Simulation summary

compound & space group & case & functional & remark & result & expt. \\
\hline
Ta$_2$ZrTiSi$_2$ & C2/m, No. 12 & - & r²SCAN-L & - & volume 17 Å³/atom & - \\
Ga$_7$P$_5$As$_2$ & R3m, No. 160 & - & PBE0+SOC & - & computed smallest direct gap 2.500 eV & - \\
FeCo2Ga & Fm-3m & +0.75% uniaxial strain along [111] & CHGNet 0.3.0 (machine-learned potential) & - & energy relative to the unstrained cell 0.388 meV/atom; uniaxial stress, positive in tension 1.336 GPa & - \\
Al$_3$PBiSb & P3m1, No. 156 & - & HSE & - & elastic constant C13 30.83 GPa; elastic constant C33 123.8 GPa; elastic constant C44 29.33 GPa; Poisson's ratio (Hill average) 0.261; longitudinal speed of sound in a polycrystal 4.810 km/s; transverse speed of sound in a polycrystal 2.736 km/s & - \\
Hf2Sn2SeS & P4mm & - & PET-OMAD-S (machine-learned potential) & - & elastic constant C44 30.08 GPa; Poisson's ratio (Hill average) 0.311; longitudinal speed of sound in a polycrystal 4.320 km/s; transverse speed of sound in a polycrystal 2.262 km/s; elastic Debye temperature 275.6 K & - \\
NaLiS & P42/mmc & - & r²SCAN & - & mean electron mass 0.35 m_e & - \\
SrW$_2$O$_6$ & C2/m, No. 12 & -1.5% biaxial (001) strain at constant perpendicular cell length & HSE & - & lowest optical phonon at the zone centre (negative if imaginary) 111.5 cm⁻¹ & - \\
RhNi$_2$AgAl$_4$ & P4/mmm, No. 123 & - & HSE & - & density of states within about 0.2 eV of the Fermi level 0.318 states/eV per atom & - \\
CdI2-type HfSe$_2$ & - & uniaxial [11-20] strain of -1.6% & r²SCAN+D3(BJ) & without LO-TO splitting & top optical phonon 226 cm-1 & - \\
PbCd$_3$S$_4$ & Cm, No. 8 & - & PET-OMAD-S (machine-learned potential) & - & volume 25 Å³/atom & - \\
In$_6$SbPTe$_4$ & C2/m, No. 12 & - & GGA-PBEsol & - & volume 27 Å³/atom & - \\
ordered ZnSe$_{0.4}$Te$_{0.6}$ & I-4m2, No. 119 & - & GGA-PBEsol & - & elastic Debye temperature 240.5 K & - \\
Te4As3PSe2 & Cm & - & rVV10 & - & volume 28 Å³/atom & - \\
GaAlN2 & R-3m & - & HSE & - & computed smallest direct gap 4.285 eV & - \\
Sn$_4$AsSbBr$_2$ & P2/m, No. 10 & - & r²SCAN & doubtful: differences from other cells or methods may come from unequal k-meshes, smearings or other settings; without LO-TO splitting & top optical phonon 145 cm-1 & - \\
Au$_2$PdCuIn$_2$ & P-4m2, No. 115 & - & SevenNet-l3i5 (machine-learned potential) & - & elastic constant C11 81.19 GPa; elastic constant C12 90.89 GPa; elastic constant C13 75.66 GPa; elastic constant C33 109.1 GPa; elastic constant C44 23.91 GPa & - \\
TaIrNiZn & I-4m2 & - & PBEsol+DMFT & - & largest lasting moment of a d shell in the paramagnet 0.071 μB; largest instantaneous moment of a d shell 1.017 μB; mass enhancement of the quasiparticles 1.156 & - \\
BaCu$_2$SiSe$_2$Te$_2$ & C2, No. 5 & - & r²SCAN+rVV10 & - & energy of formation -0.7 eV/atom & - \\
Rb$_2$KTlI$_4$ & P2/m, No. 10 & - & r²SCAN & - & lattice constant a 8.862 Å; lattice constant b 5.114 Å; lattice constant c 8.868 Å; density 4.039 g/cm³; mean distance to the nearest neighbour 3.590 Å; β of the conventional cell 109.4 ° & - \\
ZrTiNbPd & Cmm2 & - & PET-OMat-S (machine-learned potential) & - & highest zone-centre vibration of the computed cell 244.4 cm⁻¹ & - \\
Li₃LuAs₂ & C2/m & - & GGA-PBEsol & - & highest zone-centre vibration of the computed cell 475.4 cm⁻¹ & - \\
GaAl$_2$N$_3$ & I4/mmm, No. 139 & +1.6% isotropic strain within the (001) plane & HSE06+BSE & - & binding energy of the lowest direct exciton 0.283 eV; energy of the lowest bright exciton 4.288 eV; refractive index at 589 nm with excitons 2.400 & GaAl2N3 (alloy, P63mc): refractive index = 2.174 (film, in the basal plane, prism coupling at 632.8 nm) \\
ZnGaAlSO$_3$ & P1, No. 1 & - & GGA-PBEsol & - & shear modulus (Hill average) 38.13 GPa; Young's modulus (Hill average) 99.93 GPa; highest zone-centre vibration of the computed cell 721.4 cm⁻¹; energy of mixing from ZnGaAlS4 and ZnGaAlO4 in the I-4 structure 19.24 meV/atom; Poisson's ratio (Hill average) 0.310; longitudinal speed of sound in a polycrystal 5.835 km/s & - \\
Ag$_2$HgSiSSe$_3$ & Cm, No. 8 & - & GGA-PBEsol & - & computed smallest direct gap 0.222 eV & - \\
NaRhS$_2$ & R-3m, No. 166 & - & LDA & - & bulk modulus 78 GPa & - \\
Fr2LuAgI3Br3 & Fmm2 & - & PET-MAD-S 1.6 (machine-learned potential) & - & volume 40 Å³/atom & - \\
BaSr$_2$As$_2$ & P-3m1, No. 164 & - & PBEsol+D3 & - & volume 34 Å³/atom & - \\
VCr$_3$B$_2$ & Fmm2, No. 42 & uniaxial [001] strain of -0.8% & GGA-PBEsol & - & density of states within about 0.2 eV of the Fermi level 0.822 states/eV per atom; energy relative to the unstrained cell 0.845 meV/atom; uniaxial stress, positive in tension -3.639 GPa & - \\
AgPbSb & F-43m, No. 216 & - & r²SCAN & - & shear modulus (Hill average) 14.67 GPa; Young's modulus (Hill average) 40.62 GPa; elastic constant C11 92.54 GPa; elastic constant C12 41.87 GPa; elastic constant C44 10.00 GPa; Poisson's ratio (Hill average) 0.385 & - \\
CoMn & Pm-3m, No. 221 & - & GGA-PBEsol & without LO-TO splitting & top optical phonon 274 cm-1 & - \\
Li$_2$MnSnSe$_4$ & I-4, No. 82 & -3% isotropic strain within the (001) plane & HSE & - & volume 25 Å³/atom & - \\
Ir$_4$As$_4$TeSe$_3$ & R3, No. 146 & - & mBEEF & - & energy of formation -0.5 eV/atom & - \\